DFT results

Crystal & Symmetry & Case & observed & Theory & Remark & Result \\
\hline
MgGa2Se2Te2 & C2 & Li substituting for Mg, 1 in 5 & - & DFT-LDA & - & computed maximum gap around the Fermi energy 1.371 eV; computed energy gap between occupied and unoccupied states 0.000 eV \\
HInO$_{2}$ & P2$_{1}$3 & neutral H vacancy defect ($\mathrm{Vac_{H}}$), supercell size: 64 atoms & undoped HInO2 (phase not stated): band gap 3.7 eV & PBE0 & - & computed maximum gap around the Fermi energy 3.651 eV; computed energy gap between occupied and unoccupied states 3.651 eV; net spin magnetization integrated over the cell 1 μ_B; largest single-site spin moment (m$_{max}$) 0.621 μ_B \\
hexagonal yttrium oxide & P$\bar{3}$m1 & H-on-O substitution ($\mathrm{H_{O}}$) (6-fold site), 3.7% H substitution & undoped Y2O3 (Ia-3): band gap 5.6 eV (approximate value) & DD-RSH-CAM & - & computed maximum gap around the Fermi energy 6.008 eV; computed energy gap between occupied and unoccupied states 0.000 eV; net spin magnetization integrated over the cell 1 μ_B; largest single-site spin moment (m$_{max}$) 0.113 μ_B \\
Pb4SnSeTe4 & R-3m & Ge substituting for Sn, 1 in 4 & - & DSH & - & computed maximum gap around the Fermi energy 0.680 eV; computed energy gap between occupied and unoccupied states 0.680 eV \\
ordered CdS$_{0.4}$Se$_{0.6}$ & Cm & - & - & HSE & - & computed maximum gap around the Fermi energy 1.527 eV; computed energy gap between occupied and unoccupied states 1.527 eV \\
chalcopyrite copper aluminum ditelluride & - & Ag-on-Al substitution ($\mathrm{Ag_{Al}}$), 6.25% Ag substitution & undoped CuAlTe2 (I-42d): band gap 2.06 eV (approximate) & HSE & doubtful: the k-mesh, or the interpolation on it, may be too coarse & computed maximum gap around the Fermi energy 1.915 eV \\
Li$_{3}$AlGa$_{2}$O$_{6}$ & C2/m & neutral Li vacancy defect ($\mathrm{Vac_{Li}}$) (site 2 of 2), supercell size: 36 atoms & - & RS-DDH & doubtful: the moment doesn't fit the electron count, so bands are partly filled on this k-mesh & computed maximum gap around the Fermi energy 6.241 eV; computed energy gap between occupied and unoccupied states 0.000 eV; net spin magnetization integrated over the cell 0.500 μ_B; largest single-site spin moment (m$_{max}$) 0.049 μ_B \\
lutetium tantalate (LuTaO$_{4}$) & P2$_{1}$/c & Zr-on-Ta substitution ($\mathrm{Zr_{Ta}}$), substitution level 1/8 & - & GGA-PBEsol & - & computed maximum gap around the Fermi energy 3.670 eV; computed energy gap between occupied and unoccupied states 0.000 eV \\
antifluorite dicalcium stannide & - & - & Ca2Sn (Pnma): band gap 0.9 eV (298 K) & HSE & - & computed maximum gap around the Fermi energy 1.049 eV; computed energy gap between occupied and unoccupied states 1.049 eV \\
aluminum sulfide (Al$_{2}$S$_{3}$) & C2/m & neutral S vacancy defect ($\mathrm{Vac_{S}}$) (site 2 of 3), supercell size: 60 atoms & undoped Al2S3 (wurtzite): band gap 4.1 eV (298 K) & DFT-LDA & - & computed maximum gap around the Fermi energy 0.987 eV; computed energy gap between occupied and unoccupied states 0.987 eV \\
ordered Hg$_{0.6}$Zn$_{0.4}$Se$_{0.2}$Te$_{0.8}$ & Imm2 & neutral Zn vacancy defect ($\mathrm{Vac_{Zn}}$) (next to 4 Te), supercell size: 30 atoms & - & HSE & - & computed maximum gap around the Fermi energy 0.570 eV; computed energy gap between occupied and unoccupied states 0.000 eV \\
orthorhombic SiS2 & Ibam & Sb substituting for Si, 1 in 12 & - & DFT-LDA & - & computed maximum gap around the Fermi energy 1.796 eV; computed energy gap between occupied and unoccupied states 0.284 eV \\
zinc metagermanate ilmenite & - & - & - & r2SCAN0 & - & computed maximum gap around the Fermi energy 5.650 eV; computed energy gap between occupied and unoccupied states 5.650 eV \\
nickel tantalate (NiTa$_{2}$O$_{6}$) & P4$_{2}$/mnm & Mg-on-Ni substitution ($\mathrm{Mg_{Ni}}$), substitution level 1/4 & - & DD-RSH-CAM & - & computed maximum gap around the Fermi energy 4.916 eV; computed energy gap between occupied and unoccupied states 4.916 eV; net spin magnetization integrated over the cell 6 μ_B; largest single-site spin moment (m$_{max}$) 1.829 μ_B \\
YScO4 & Cm & - & - & DFT-LDA & - & computed maximum gap around the Fermi energy 3.521 eV; computed energy gap between occupied and unoccupied states 3.521 eV \\
cubic antiperovskite Na$_{3}$TeH & - & neutral H vacancy defect ($\mathrm{Vac_{H}}$), supercell size: 40 atoms & - & HSEsol & - & computed maximum gap around the Fermi energy 1.374 eV; computed energy gap between occupied and unoccupied states 1.083 eV; net spin magnetization integrated over the cell 1 μ_B; largest single-site spin moment (m$_{max}$) 0.021 μ_B \\
ordered W$_{0.5}$Mo$_{0.5}$Se$_{2}$ & P$\bar{6}$m2 & neutral Mo interstitial ($\mathrm{Mo_{i}}$), supercell size: 24 atoms & W0.5Mo0.5Se2 (monolayer, P63/mmc): optical gap 1.57 eV (monolayer, 300 K, photoluminescence) & HSE & doubtful & computed maximum gap around the Fermi energy 0.225 eV; net spin magnetization integrated over the cell 0.500 μ_B; largest single-site spin moment (m$_{max}$) 0.516 μ_B \\
Cd$_{2}$SnSi$_{2}$O$_{8}$ & C2/m & - & - & HLE16 & - & computed maximum gap around the Fermi energy 2.115 eV; computed energy gap between occupied and unoccupied states 2.115 eV \\
delafossite silver aluminate & R$\bar{3}$m & Ga-on-Al substitution ($\mathrm{Ga_{Al}}$), substitution level 1/7 & undoped AgAlO2 (3-layer polytype, R-3m): band gap 3.2 eV (powder, diffuse reflectance) & r²SCAN & - & computed maximum gap around the Fermi energy 1.770 eV; computed energy gap between occupied and unoccupied states 1.770 eV \\
YTiNO$_{2}$ & I2$_{1}$2$_{1}$2$_{1}$ & neutral Ti vacancy defect ($\mathrm{Vac_{Ti}}$), supercell size: 40 atoms & - & GW (G₀W₀@HSE06) & doubtful & computed maximum gap around the Fermi energy 1.827 eV \\
K$_{4}$MnBr$_{6}$ & R$\bar{3}$c & neutral K vacancy defect ($\mathrm{Vac_{K}}$) (8-fold site), supercell size: 44 atoms & - & HSE & - & computed maximum gap around the Fermi energy 4.284 eV; net spin magnetization integrated over the cell 19 μ_B; largest single-site spin moment (m$_{max}$) 4.588 μ_B \\
KTlO2 & R-3m & - & - & r2SCAN+D4 & - & computed maximum gap around the Fermi energy 1.303 eV; computed energy gap between occupied and unoccupied states 1.303 eV \\
ordered Sr$_{0.5}$Ca$_{0.5}$TiO$_{3}$ & I$\bar{4}$2m & neutral antisite Sr on the Ca sublattice ($\mathrm{Sr_{Ca}}$), supercell size: 40 atoms & - & GW (G₀W₀@PBEsol) & - & computed maximum gap around the Fermi energy 3.856 eV; computed energy gap between occupied and unoccupied states 3.856 eV \\
ordered SiS$_{0.5}$Se$_{1.5}$ & Cm & - & - & GW (G₀W₀@r2SCAN) & - & computed maximum gap around the Fermi energy 3.882 eV; computed energy gap between occupied and unoccupied states 3.882 eV \\
CaOF & C2/m & N-on-O substitution ($\mathrm{N_{O}}$), 25% N substitution & - & r2SCAN0 & - & computed maximum gap around the Fermi energy 3.614 eV; computed energy gap between occupied and unoccupied states 3.614 eV; net spin magnetization integrated over the cell 1 μ_B; largest single-site spin moment (m$_{max}$) 0.496 μ_B \\
LiLa$_{2}$FeO$_{6}$ & R$\bar{3}$ & Pt-on-Fe substitution ($\mathrm{Pt_{Fe}}$), substitution level 1/4 & - & r2SCAN+rVV10 & not the ground state & computed maximum gap around the Fermi energy 0.869 eV; computed energy gap between occupied and unoccupied states 0.000 eV \\
ordered AgTe$_{0.5}$S$_{1.5}$ & Cc & Se-on-S substitution ($\mathrm{Se_{S}}$) (site 3 of 3), 4.17% Se substitution & - & r²SCAN & - & computed maximum gap around the Fermi energy 1.562 eV; computed energy gap between occupied and unoccupied states 1.562 eV \\
CdHgS2 & R3m & Cu substituting for Hg, 1 in 7 & - & r²SCAN & doubtful: the moment doesn't fit the electron count, so bands are partly filled on this k-mesh & computed maximum gap around the Fermi energy 0.368 eV; computed energy gap between occupied and unoccupied states 0.000 eV \\
CsPbBiCl6 & P312 & - & - & r²SCAN & - & computed maximum gap around the Fermi energy 3.952 eV; computed energy gap between occupied and unoccupied states 3.952 eV \\
zirconium molybdate (ZrMo$_{2}$O$_{8}$) & C2/m & Se-on-O substitution ($\mathrm{Se_{O}}$) (site 3 of 3), substitution level 1/48 & - & r2SCAN+rVV10 & - & computed maximum gap around the Fermi energy 1.968 eV; computed energy gap between occupied and unoccupied states 1.968 eV \\
scandium oxyfluoride (ScOF) & P4$_{1}$2$_{1}$2 & S-on-O substitution ($\mathrm{S_{O}}$), substitution level 1/16 & - & DD-r2SCANH & - & computed maximum gap around the Fermi energy 6.112 eV; computed energy gap between occupied and unoccupied states 6.112 eV \\
β-Ge3N4 & P63/m & P substituting for N (site 2 of 2), 1 in 24 & - & HSE & - & computed maximum gap around the Fermi energy 2.164 eV; computed energy gap between occupied and unoccupied states 2.164 eV \\